formula; space group; case; theory; result; expt.
Ba4Mg2CuAuSn4; Imm2; -; DFT-PBEsol; lowest optical phonon at the zone centre (negative if imaginary) 40.88 cm⁻¹; -
ZnIn2Se4; P-42m; +1% biaxial strain in the (001) plane; DFT-PBEsol; lowest optical phonon at the zone centre (negative if imaginary) 53.71 cm⁻¹; -
davemaoite (CaO3Si); Pm-3m, no. 221; biaxial ε∥ = +1.5%, (110) plane; B1WC; lowest optical phonon at the zone centre (negative if imaginary) 203.3 cm⁻¹; -
cubic BCaIr3; Pm-3m, no. 221; -; DFT-PBEsol; lowest optical phonon at the zone centre (negative if imaginary) 67.50 cm⁻¹; -
orthorhombic B3N2P; Imm2, no. 44; -; DFT-r2SCAN; "lowest optical phonon at the zone centre (negative if imaginary) 385.0 cm⁻¹; mean lattice thermal conductivity at 300 K 155.4 W/(m K); mean lattice thermal conductivity at 300 K with a single isotope of each element 175.4 W/(m K)"; -
monoclinic Br2I2MnPb; C2/m, no. 12; lattice parameters set to PbCdBr2I2 values; MACE-MPA-0+D3(BJ) (machine-learned potential); lowest optical phonon at the zone centre (negative if imaginary) 39.82 cm⁻¹; -
monoclinic AlGaIn2P3Sb; Cm, no. 8; -; LC-ωPBE; lowest optical phonon at the zone centre (negative if imaginary) 71.29 cm⁻¹; -
tetragonal Ga2LaSc; P4/mmm, no. 123; ε = +1% along [001], all other strain components zero; DFT-r2SCAN; lowest optical phonon at the zone centre (negative if imaginary) 81.36 cm⁻¹; -
tetragonal AgIn2PSe2; I-4m2, no. 119; -; DFT-PBEsol; lowest optical phonon at the zone centre (negative if imaginary) 30.97 cm⁻¹; -
tetragonal K2MgS4Si; I-42m, no. 121; -; DFT-PBEsol; "lowest optical phonon at the zone centre (negative if imaginary) 87.34 cm⁻¹; mean electronic relative permittivity 4.253; long-wavelength refractive index (mean over directions) 2.062; birefringence (extraordinary less ordinary index) 0.108"; -
orthorhombic OSSn; P21212, no. 18; -; rVV10; lowest optical phonon at the zone centre (negative if imaginary) 47.98 cm⁻¹; -
triclinic AgCdCuS3SeSn; P1, no. 1; (010)-plane biaxial strain: +3%, cell clamped out of plane; DFT-r2SCAN; lowest optical phonon at the zone centre (negative if imaginary) 45.57 cm⁻¹; -
AgInCl4; I-4; -; DFT (LDA); lowest optical phonon at the zone centre (negative if imaginary) 34.35 cm⁻¹; -
NaCl-type SSc; -; under uniaxial strain of -2.25% in the [001] direction; DFT-HSE06; lowest optical phonon at the zone centre (negative if imaginary) 319.8 cm⁻¹; -
tetragonal InSr4Zn; P4/mmm, no. 123; -; PET-MAD-S 1.6 (machine-learned potential); lowest optical phonon at the zone centre (negative if imaginary) 32.25 cm⁻¹; -
trigonal Na4SSe3; P3m1, no. 156; -; DFT-HSE06; lowest optical phonon at the zone centre (negative if imaginary) 43.97 cm⁻¹; -
trigonal S3Se5W4; P3m1, no. 156; biaxial ε∥ = +1.2%, (0001) plane; r²SCAN+D3(BJ); lowest optical phonon at the zone centre (negative if imaginary) 15.87 cm⁻¹; -
tetragonal PtTiZn; P4/nmm, no. 129; -; DFT-HSE06; lowest optical phonon at the zone centre (negative if imaginary) 83.42 cm⁻¹; -
rhombohedral IKO6Sr2; R-3, no. 148; -; DFT (LDA); lowest optical phonon at the zone centre (negative if imaginary) 100.5 cm⁻¹; -
CdIn2SiN4; I-42m; at 10 GPa; DFT-r2SCAN; lowest optical phonon at the zone centre (negative if imaginary) 120.6 cm⁻¹; -
MoSi2-type AlAu2; -; (001)-plane biaxial strain: +1%, cell clamped out of plane; MACE-MPA-0 (machine-learned potential); lowest optical phonon at the zone centre (negative if imaginary) 79.25 cm⁻¹; -
cubic AuNSn3; Pm-3m, no. 221; -; DFT-HSE06; lowest optical phonon at the zone centre (negative if imaginary) -145.6 cm⁻¹; -
orthorhombic CuInTe2; Pmn21, no. 31; -; PET-MAD-S 1.6 (machine-learned potential); "lowest optical phonon at the zone centre (negative if imaginary) 37.70 cm⁻¹; mean lattice thermal conductivity at 300 K 4.330 W/(m K); mean lattice thermal conductivity at 300 K with a single isotope of each element 4.364 W/(m K)"; CuInTe2 (I-42d): thermal conductivity = 6.2 W/(m K) (295 K)
tetragonal Pb2SeTe; P4/nmm, no. 129; biaxial ε∥ = +2.4%, (001) plane; DFT-HSE06; lowest optical phonon at the zone centre (negative if imaginary) -62.06 cm⁻¹; -